Calculated properties

| compound | space group | system | functional | result | measured |
|---|---|---|---|---|---|
| tetragonal Sc-Ru-Co compound Sc4RuCo | I422 | - | r²SCAN | lattice constant a 6.311 Å; lattice constant c 5.774 Å; density 4.907 g/cm³; mean distance to the nearest neighbour 2.732 Å | - |
| SiSn | I213 | - | GGA-PBEsol | lattice constant a 7.145 Å; density 5.347 g/cm³; mean distance to the nearest neighbour 2.598 Å | - |
| Mg2ZnO3 | Immm | - | r²SCAN | lattice constant a 2.989 Å; lattice constant b 4.221 Å; lattice constant c 8.958 Å; density 4.760 g/cm³; mean distance to the nearest neighbour 2.096 Å; shortest distance from Zn to its first shell of neighbours 2.110 Å | - |
| Sr2MnO3 | Immm | +0.5% uniaxial strain along [010] | r²SCAN | lattice constant a 3.572 Å; lattice constant b 3.913 Å; lattice constant c 12.67 Å; density 5.216 g/cm³; mean distance to the nearest neighbour 2.142 Å; shortest distance from O to its first shell of neighbours 1.956 Å | - |
| trigonal Pt-Ag-Cu compound Pt3Ag2Cu | P-3m1 | uniaxial strain ∥ [11-20]: -2% | r²SCAN | lattice constant a 2.771 Å; lattice constant c 13.82 Å; density 15.85 g/cm³; mean distance to the nearest neighbour 2.669 Å; shortest distance from Pt to its first shell of neighbours 2.625 Å; longest distance from Pt to its first shell of neighbours 2.893 Å | - |
| zinc-blende HgTe | - | - | r²SCAN | lattice constant a 6.579 Å; density 7.655 g/cm³; mean distance to the nearest neighbour 2.849 Å; shortest distance from Te to its first shell of neighbours 2.849 Å; longest distance from Te to its first shell of neighbours 2.849 Å | a = 6.46 Å (sphalerite, 298 K), density = 8.1 g/cm³ (zincblende, 300 K) |
| tetragonal CuPS3 | P42/mnm | uniaxial strain ∥ [001]: +2.4% | r²SCAN | lattice constant a 5.251 Å; lattice constant c 15.26 Å; density 3.011 g/cm³; mean distance to the nearest neighbour 2.099 Å; shortest distance from S to its first shell of neighbours 2.025 Å; longest distance from S to its first shell of neighbours 2.291 Å | unstrained CuPS3 (P42/mnm): a = 5.256, c = 15.066 Å (X-ray diffraction) |
| triclinic MoLuO4Br | P-1 | uniaxial strain ∥ [001]: +0.8% | HSE | lattice constant a 5.956 Å; lattice constant b 6.559 Å; lattice constant c 6.998 Å; density 5.641 g/cm³; mean distance to the nearest neighbour 1.979 Å; shortest distance from O to its first shell of neighbours 1.737 Å | - |
| monoclinic BaAg2TiF8 (barium silver titanium fluoride) | P2/m | under biaxial strain of -0.75% in the (100) plane | r²SCAN | lattice constant a 4.554 Å; lattice constant b 7.551 Å; lattice constant c 5.467 Å; density 4.913 g/cm³; mean distance to the nearest neighbour 2.099 Å; strain normal to the (100) plane 0.622 % | - |
| monoclinic ordered ZnSnAs1.5Sb0.5 | C2 | - | r²SCAN | lattice constant a 13.38 Å; lattice constant b 5.975 Å; lattice constant c 5.981 Å; density 5.543 g/cm³; mean distance to the nearest neighbour 2.528 Å; β of the conventional cell 116.5 ° | - |
| tetragonal TaAsO5 | P4/nmm | uniaxial strain ∥ [110]: -2.4% | r²SCAN | lattice constant a 6.669 Å; lattice constant c 3.990 Å; density 6.290 g/cm³; shortest distance from O to its first shell of neighbours 1.668 Å; mean transverse strain 0.859 % | - |
| Cs2TeI6 | Fm-3m | - | r²SCAN | lattice constant a 11.90 Å; density 4.555 g/cm³; mean distance to the nearest neighbour 3.235 Å | a = 11.72 Å (cubic), density = 4.7 g/cm³ (cubic) |
| monoclinic Y2O3 | C2/m | +2.25% uniaxial strain along [100] | HSE | lattice constant a 14.25 Å; lattice constant b 3.452 Å; lattice constant c 8.567 Å; density 5.433 g/cm³; mean distance to the nearest neighbour 2.233 Å; shortest distance from Y to its first shell of neighbours 2.193 Å | Y2O3 (C2/m): a = 13.892, b = 3.494, c = 8.614 Å (synchrotron powder XRD, on the paper's own axes); unstrained Y2O3 (monoclinic, C2/m): density = 5.43 g/cm³ |
| trigonal CsYSnCl6 (cesium yttrium tin chloride) | P312 | - | r²SCAN | lattice constant a 7.240 Å; lattice constant c 7.518 Å; density 2.692 g/cm³; mean distance to the nearest neighbour 2.767 Å; shortest distance from Cl to its first shell of neighbours 2.650 Å; longest distance from Cl to its first shell of neighbours 2.843 Å | - |
| orthorhombic CdCaSrAsSb | Cmc21 | uniaxial strain ∥ [100]: -1% | HSE | lattice constant a 4.476 Å; lattice constant b 17.26 Å; lattice constant c 7.656 Å; density 4.906 g/cm³; mean distance to the nearest neighbour 2.880 Å; shortest distance from Sb to its first shell of neighbours 2.942 Å | - |
| hexagonal ZrHfCGe | P-6m2 | - | r²SCAN | lattice constant a 3.318 Å; lattice constant c 13.59 Å; density 9.085 g/cm³; mean distance to the nearest neighbour 2.432 Å | - |